Formula & Symmetry & System & Functional & Result & expt. \\
\hline
TiPtSi & Pnma & (101) surface & r2SCAN meta-GGA & surface formation energy 2.29 J/m^2 & - \\
V$_{2}$HfO$_{7}$ & Pa$\bar{3}$, no. 205 & - & r²SCAN+U & atomic volume 17.5 Å³/atom & volume = 16.77 Å³/atom (diffraction) \\